Simulation summary

crystal & space group & system & experiment & functional & computed band gap [eV] \\
\hline
AgMnTiS$_4$ & #74 & ε$_{biax}$ = +3% in the (001) plane & - & r2SCAN & 0.00 \\
wurtzite InN & P63mc & - & band gap 0.7 eV (photoluminescence) & PBE0 & 1.37 \\
BaSrPdAg3Ga4 & I212121 & +4.5% uniaxial strain along [001] & - & PBEsol & 0.00 \\
Tl2PbBr4 & C2/m & - & - & HSE06 & 2.98 \\